First-principles data

When unstrained Al1 H3 (R-3c) is measured, the optical gap is 3.72 eV (powder, UV-vis diffuse reflectance absorption edge). We ran GGA-PBEsol on Al1 H3 (Pnnm) ((010)-plane biaxial strain: -4.5%, cell clamped out of plane) and found that its theoretical smallest direct gap is 3.446 eV.

When Cd3 Mg3 S1 Se5 (P3m1) is calculated with WC, the theoretical smallest direct gap is 0.986 eV.